intermetallic MnPt (Pmma, orthorhombic); r2SCAN-L (remark: not the ground state); computed electronic band gap: 0.00 eV; vs observed: MnPt (P4/mmm): band gap = 0 eV (metallic, no gap)
Cu3Au-type TiIr3, ε_biax = +1% in the (001) plane; HSE06; computed electronic band gap: 0.00 eV
Pt2SnPdSe8 (P-1); rVV10; computed electronic band gap: 0.00 eV
Ca2La4Sn2PN (I4/mmm); PBEsol; computed electronic band gap: 0.00 eV
osmium palladium phosphide (OsPdP) (F-43m, cubic), with the lattice vectors of OsPdAs; HSE06; computed electronic band gap: 0.00 eV
Cs2Li3At5 (C2/m, monoclinic); HSE06; computed electronic band gap: 3.71 eV
hafnium titanium indium boride (HfTi2InB) (P4/mmm, tetragonal); r2SCAN+SOC; computed electronic band gap: 0.00 eV
intermetallic BaCuZn2 (R3m, rhombohedral); HISS; computed electronic band gap: 0.00 eV